Computed values

Q: What does WC give for cubic Pb2AlNbO6 (space group No. 225) (fixed Ba2AlNbO6 cell)?
A: The calculated minimum direct band gap is 2.622 eV.

Q: What does HSE06 give for tetragonal Cu2AlBSe4 (space group No. 82)?
A: The calculated minimum direct band gap is 2.675 eV and the hole eff. mass (directional harmonic avg.) is 0.492 m_e.

Q: What does HSE12 give for triclinic NbI5 (space group No. 2) (under 8 GPa pressure)?
A: The calculated minimum direct band gap is 0.935 eV.

Q: What does HSE06 give for orthorhombic RbHg2ScTe4 (space group No. 23)?
A: The calculated minimum direct band gap is 2.371 eV and the hole eff. mass (directional harmonic avg.) is 1.357 m_e.

Task: estimate the rMS-RPBEl result for tetragonal Sr4Ti3O10 (space group No. 139) (under 12 GPa pressure).
Answer: calculated minimum direct band gap 2.582 eV

Task: estimate the SCAN result for monoclinic Sr2NbN3 (space group No. 15).
Answer: calculated minimum direct band gap 2.799 eV

Q: What does rVV10 give for kawazulite (Bi2Te2Se) (under uniaxial strain of -0.75% in the [1-100] direction) (remark: doubtful: the gap is so narrow that the bands may be crossed or inverted)?
A: The calculated minimum direct band gap is 0.091 eV.
When unstrained Bi2Te2Se (kawazulite, rhombohedral tetradymite-type, R-3m) is measured, the band gap is 0.3 eV (single crystal, 295 K, infrared reflectance with Kramers-Kronig analysis).

Q: What does r2SCAN+D4 give for 2H-CuAlO2 (space group No. 194)?
A: The calculated minimum direct band gap is 2.881 eV.